Computed values

Q: What does PBEsol give for Y2CS [R-3m]?
A: The average volume per atom is 18.3 Å^3/atom.

Q: What does PBEsol give for In5AgCu [I4mm]?
A: The average volume per atom is 21.3 Å^3/atom.

Q: What does r2SCAN give for Al6Si5 [R-3c]?
A: The average volume per atom is 19.2 Å^3/atom.

Q: What does PET-OMat-S (machine-learned potential) give for rhodium monoarsenide [P63/mmc]?
A: The average volume per atom is 16.6 Å^3/atom.
Experiment gives RhAs (Pnma) a volume of 15.09 Å³/atom (diffraction).

Task: estimate the r2SCAN+rVV10 result for C18H12N6NiS4 [P-1] (pressure: 3 GPa).
Answer: average volume per atom 10.7 Å^3/atom
Experiment gives C18H12N6NiS4 (P-1) at ambient pressure a volume of 12.44 Å³/atom (100 K, diffraction).

Task: estimate the SevenNet-l3i5 (machine-learned potential) result for BaTa2As2O11 [R-3m].
Answer: average volume per atom 16.2 Å^3/atom

Q: What does PBEsol give for SnZnGe2O6 [R3] (R3 ordered phase, 58% dissimilar pairs)?
A: The average volume per atom is 11.1 Å^3/atom.

Q: What does PBEsol give for SrAuO2 [P4/mmm]?
A: The average volume per atom is 14.8 Å^3/atom.

Task: estimate the PBEsol result for La2Pd4Si4ON [P4/mmm].
Answer: average volume per atom 16.2 Å^3/atom

Task: estimate the MACE-MPA-0 (machine-learned potential) result for MnCr2SiSe6 [R3] (+1% (0001) biaxial strain).
Answer: average volume per atom 20.6 Å^3/atom

Q: What does HSE06 give for Ir3RuO8 [Immm] (+2% [100] uniaxial strain)?
A: The average volume per atom is 10.5 Å^3/atom.

Q: What does r2SCAN give for La3BiSe2 [P-3m1]?
A: The average volume per atom is 31.1 Å^3/atom.

Task: estimate the SevenNet-0 (machine-learned potential) result for Rb2PdPtO4 [Amm2].
Answer: average volume per atom 22.6 Å^3/atom

Q: What does PBEsol give for Cu2CdIn2Se5 [Cm] (-1.6% biaxial strain in the (001) plane)?
A: The average volume per atom is 24.6 Å^3/atom.

Q: What does PET-OMAD-S (machine-learned potential) give for Pb2Si2CGe3 [Cmm2]?
A: The average volume per atom is 22.7 Å^3/atom.

Task: estimate the r2SCAN result for AuCuSb [P213].
Answer: average volume per atom 19.4 Å^3/atom

Q: What does LDA give for YAlO2S [P4mm]?
A: The average volume per atom is 14.0 Å^3/atom.

Task: estimate the PBEsol result for ordered Sn0.5Ge0.125Si0.375 [P3m1].
Answer: average volume per atom 27.0 Å^3/atom

Q: What does PBEsol give for K2CdSiTe4 [Fmm2] (+1.5% (010) biaxial strain)?
A: The average volume per atom is 32.3 Å^3/atom.

Q: What does r2SCAN+rVV10 give for C16Co3CrNO14 [P21/m] (pressure: 4 GPa)?
A: The average volume per atom is 12.5 Å^3/atom.

Q: What does HSE06 give for ordered AlAs0.8Sb0.2 [I-4] (+0.75% [001] uniaxial strain)?
A: The average volume per atom is 24.1 Å^3/atom.

Task: estimate the HSE06 result for Sn2Pb2SeTe3 [Cmmm] (pressure: 2 GPa).
Answer: average volume per atom 30.8 Å^3/atom

Task: estimate the rVV10 result for C14H14Cl2N2OZn [P-1].
Answer: average volume per atom 10.6 Å^3/atom
Experimentally, it has a volume of 11.29 Å³/atom (293 K, diffraction).

Task: estimate the PBEsol result for Co8NiAg [P3m1].
Answer: average volume per atom 11.1 Å^3/atom